First-principles data

| crystal | space group | case | method | remark | result | measured |
|---|---|---|---|---|---|---|
| π-samarium borate | No. 15 | temperature: 300 | r2SCAN | - | lattice thermal conductivity in its best direction at 300 K by the Boltzmann equation in r2SCAN 9.03 W/(m K); mean lattice thermal conductivity with one isotope of each element at 300 K by the Boltzmann equation in r2SCAN 8.08 W/(m K); share of the heat-carrying phonons' scattering that is by four-phonon collisions at 300 K by the Boltzmann equation in r2SCAN 4 %; free path beyond which half of the heat is carried at 300 K by the Boltzmann equation in r2SCAN 100.4 nm | - |
| tetragonal OsNb2 | No. 139 | - | r2SCAN | - | net moment 0.00 μB/atom | - |
| tetragonal ZnNiBaP4 | No. 119 | - | r2SCAN | - | energy of formation -0.60 eV/atom | - |
| cubic Mo3Zn2O8 | No. 198 | - | r2SCAN | - | density 6.03 g/cm³; energy above competing phases 81 meV/atom; cohesive energy 5.19 eV/atom | - |
| K2Au | Cmcm | - | r²SCAN, for the best-conducting or the mean polarisation | above a zero of ε1 at 1.64 eV that is too damped to count | energy of the lowest plasmon for the best-conducting or the mean polarisation 2.22 eV | - |
| tetragonal Al2MgGeAs4 | No. 82 | - | r²SCAN+rVV10 with independent particles and HSE06's gap | - | electronic permittivity by independent particles 9.13; spread of the onset of absorption between polarisations 0.09 eV; absorption coefficient at 589 nm 6.45 per μm | - |
| orthorhombic Mo3Se2S4 | No. 38 | - | r2SCAN | - | net moment 0.00 μB/atom | - |
| tetragonal Tl4PtRbSe2 | No. 123 | - | r²SCAN+rVV10 | - | highest vibration at Γ, without the longitudinal shift 138 cm⁻¹; lowest optical vibration 26 cm⁻¹; frequency of Rb in step with its own copies 44 cm⁻¹ | - |
| cubic ordered Ba0.875Ca0.125 | No. 229 | - | PBEsol, quasi-harmonic to first order | - | mean linear thermal expansion at 300 K by PBEsol 20.4 10⁻⁶/K; mean Grüneisen parameter at 300 K by PBEsol 0.77; thermal pressure coefficient at 300 K by PBEsol 0.59 MPa/K | - |
| orthorhombic PdNa2S2 | No. 36 | - | r2SCAN | - | energy of formation -1.00 eV/atom | - |
| gamma-platinum dibismuthide | - | - | r²SCAN+rVV10, from the optical spectrum | - | plasma energy of the free electrons 3.40 eV | - |
| half-Heusler MgLiSb | No. 216 | - | HSE06 | - | calculated least direct gap 2.49 eV; density 3.50 g/cm³; energy above competing phases -83 meV/atom | - |
| trigonal Mg2SrAs2 | No. 164 | - | r²SCAN, of the electrons alone, at long wavelengths | - | birefringence 0.026; refractive index 2.728 | - |
| cubic Hg4Ir | No. 229 | - | r2SCAN | - | volume 24.7 Å³/atom | - |
| α-BaHfP2O8 | - | - | r2SCAN | - | bulk modulus 63 GPa | - |
| In2SiF6 | Fm-3m | start: r²SCAN | GW (G0W0 from r²SCAN) | - | calculated band gap 6.58 eV | - |
| rhombohedral barium titanate | - | - | PBEsol | - | electronic permittivity 6.01; lowest optical vibration at Γ 164 cm⁻¹; highest vibration at Γ, with the longitudinal shift 691 cm⁻¹; mean frequency of the polar vibrations 197 cm⁻¹ | BaTiO3 (P4mm): electronic permittivity = 5.4 |
| cubic GaAg2LiF6 | No. 225 | - | r2SCAN | - | energy of formation -2.30 eV/atom | - |
| rhombohedral GaNaBr3 | No. 148 | - | HSE06 | - | calculated least direct gap 4.03 eV | - |
| Bi2TaNbO8 | C2 | - | r²SCAN+rVV10 | - | volume 13.0 Å³/atom | - |
| HoNiSb | F-43m | - | HSE06 | 4f levels left out | calculated band gap 0.44 eV | band gap = 0.15 eV (thermal activation gap) |
| orthorhombic TaCuRb2S4 | No. 70 | gap: HSE06 | the Bethe-Salpeter equation (on r²SCAN's bands, from HSE06's gap) | - | photon energy of the first bright exciton (counted from HSE06's gap) 2.43 eV | - |
| trigonal Sn2CuLi2 | No. 164 | - | r²SCAN, from the optical spectrum | - | plasma energy of the free electrons 5.48 eV | - |
| hexagonal BeRe2 | No. 194 | - | r2SCAN | - | volume 13.0 Å³/atom | - |
| tetragonal HgCsCl | No. 129 | - | HSE06 | - | calculated least direct gap 4.35 eV; density 3.59 g/cm³ | - |
| tetragonal Ir2KB2 | No. 139 | - | r2SCAN | - | plasma energy in r2SCAN 3.70 eV; resistivity at 300 K of a square wire 8 nm wide in r2SCAN 26.8 μΩ cm; phonon-limited resistivity at 77 K by Ziman's formula 3.15 μΩ cm; rise of the phonon-limited resistivity with temperature at 300 K in r2SCAN 0.42 % per K; Drude lifetime of the electrons at 300 K in r2SCAN 13.4 fs; ratio of the highest to the lowest resistivity by direction in r2SCAN 11.30 | - |
| tetragonal lanthanum nickel manganite | No. 87 | - | r²SCAN+U, averaged at 300 K | - | mean hole mass 0.85 mₑ | - |
| tetragonal NH4IBr2 | No. 111 | - | HSE06+D3 | - | calculated least direct gap 2.07 eV; density 3.17 g/cm³; energy above competing phases 15 meV/atom | - |
| cubic ZnPtRhSc | No. 216 | - | r2SCAN | - | phonon-limited resistivity at 300 K along the best direction in r2SCAN 14.08 μΩ cm; ratio of the highest to the lowest resistivity by direction in r2SCAN 1; phonon-limited resistivity at 77 K by Ziman's formula in r2SCAN 2.38 μΩ cm; rise of the phonon-limited resistivity with temperature at 300 K in r2SCAN 0.359 % per K; Drude lifetime of the electrons at 300 K 21.4 fs; plasma energy in r2SCAN 4.03 eV | - |
| orthorhombic TlZnMoO5H | No. 19 | - | r2SCAN | - | change of the mean refractive index with pressure 45.24 10⁻³ per GPa; largest stress-optic coefficient 14.47 per TPa; largest acousto-optic figure of merit for longitudinal sound 94.56 10⁻¹⁵ s³/kg; largest Brillouin figure n⁷p²/ρv 1084.6 10⁻⁹ m² s/kg | - |
| Na(NH3)I | P21/m | - | r²SCAN+rVV10 | - | volume 16.9 Å³/atom | - |
| orthorhombic Cr2PuB6 | No. 71 | - | PBEsol | - | mean linear thermal expansion at 300 K in the full quasi-harmonic approximation by PBEsol 5.5 10⁻⁶/K; share of the positive part of the expansion at 300 K that modes with a negative Grüneisen parameter cancel, by PBEsol 0.0 % | - |